r²SCAN run on lithium hexafluoroantimonate (R-3) finished: static dielectric constant ε0 = 4.9
r2SCAN and r2SCAN+rVV10 run on SrPS4 (P-1) finished: static dielectric constant ε0 = 8.0
r²SCAN run on MgZrIrIn (F-43m) finished: static dielectric constant ε0 = 35.5
r2SCAN and r2SCAN+rVV10 run on AgInSnSe4 (I-4) finished: static dielectric constant ε0 = 10.9
r²SCAN run on tantalum dioxyfluoride (Cc) finished: static dielectric constant ε0 = 43.8 [observed: TaO2F (alloy, Pm-3m): static permittivity 60 (film, impedance analyser)]
r2SCAN and r2SCAN+rVV10 run on beta-cadmium hydroxide finished: static dielectric constant ε0 = 7.6
r2SCAN and r2SCAN+rVV10 run on LiIn(IO3)4 (P-1) finished: static dielectric constant ε0 = 11.1
r2SCAN and r2SCAN+rVV10 run on NaLuCl4 (Pbcn) finished: static dielectric constant ε0 = 6.0
r²SCAN run on tellurium dioxide (Ima2) finished: static dielectric constant ε0 = 16.3 [observed: TeO2 (P41212): static permittivity 23.4 (single crystal, 298 K)]
r2SCAN+U and HSE06 run on Ba2FeScO5 (P21/m) finished: static dielectric constant ε0 = 20.2
r2SCAN and r2SCAN+rVV10 run on Pd(AsF6)2 (P-1) finished: static dielectric constant ε0 = 4.2
r2SCAN and r2SCAN+rVV10 run on C6H16Cl2N2O3 (P21) finished: static dielectric constant ε0 = 4.7
r²SCAN run on K2Cd(SeO3)2 (R-3m) finished: static dielectric constant ε0 = 8.6
r2SCAN and r2SCAN+rVV10 run on RbCdAuS2 (Pcca) finished: static dielectric constant ε0 = 8.8
r²SCAN run on SrGeOSe2 (P212121) finished: static dielectric constant ε0 = 10.1
r²SCAN run on LiBa4CuO4(CO3)2 (I-42m) finished: static dielectric constant ε0 = 18.2
r²SCAN run on 15R-silicon carbide finished: static dielectric constant ε0 = 9.9 [observed: static permittivity 9.7 (15R, in the basal plane)]
r²SCAN run on Ca4HfN4 (P-1) finished: static dielectric constant ε0 = 13.7
r2SCAN and r2SCAN+rVV10 run on Ca4Sb2S (I-42d) finished: static dielectric constant ε0 = 27.1
r²SCAN run on SrTe3O8 (P42/m) finished: static dielectric constant ε0 = 22.5
r2SCAN and r2SCAN+rVV10 run on CaSeO4·2H2O (C2/c) finished: static dielectric constant ε0 = 6.2
r2SCAN+U and PBEsol+U run on Bi2CoMnO6 (C2/c) finished: static dielectric constant ε0 = 46.6
r²SCAN run on LiAlB2O5 (C2/c) finished: static dielectric constant ε0 = 4.7
r²SCAN run on Ba5Tm8Zn4O21 (I4/m) finished: static dielectric constant ε0 = 18.0